compound  symmetry  functional  remark  result  measured
monoclinic KLuW2O8  -  PBE+D3  -  longitudinal acoustic velocity (vL) 4.28 km s⁻¹; shear wave velocity 2.05 km s⁻¹; θ_Debye 284 K  Debye temperature 303 K (calorimetric, T^3 term of the low-temperature heat capacity)
SnF4 (tin fluoride)  I4/mmm, no. 139  r2SCAN+D4  -  unit-cell parameter a 4.069 Å; unit-cell parameter c 7.774 Å  a = 4.05, c = 7.93 Å (tetragonal)
perovskite KZnF3  Pm-3m  HSEsol  -  bulk modulus B0 86 GPa  bulk modulus 79.97 GPa (cubic perovskite, 295 K, adiabatic, from single-crystal elastic constants, ultrasonic pulse)
chalcopyrite MnGeP2  -  DFT (r2SCAN)  -  volume 20.6 Å³ per atom  -
C14 LaOs2  -  HSEsol  -  μ_spin(Os) 0.19 Bohr magnetons  -
rhombohedral Cs4PbBr6  -  DFT (LDA)  the highest of several in any direction  ωLO(q → 0) 135 1/cm  -
orthorhombic perovskite CaZrO3  -  hybrid DFT (HSE06)  -  theoretical bandgap energy 5.68 eV  -
SrCd2Sb2  P-3m1  MS2  -  formation energy per atom -0.49 eV atom⁻¹  -
V6O13 (vanadium oxide)  C2/m, no. 12  hybrid DFT (HSE06)  -  unit-cell parameter a 11.895 Å; b lattice parameter 3.639 Å; unit-cell parameter c 10.167 Å; β 100.92 degrees  a = 11.922, b = 3.68, c = 10.138 Å (on the paper's own axes)
Cs2ZnGe3S8  P21/c, no. 14  revPBE+D3  it relaxed far from the starting structure  volume 26.9 Å³ per atom  volume 27.55 Å³/atom (293 K, diffraction)
Mn3B4 (manganese boride)  Immm, no. 71  HSE06+D3  -  volume 8.1 Å³ per atom  volume 8.24 Å³/atom (diffraction)
Ca10Ge16B6O51  Pba2, no. 32  HSEsol  -  theoretical bandgap energy 5.11 eV  -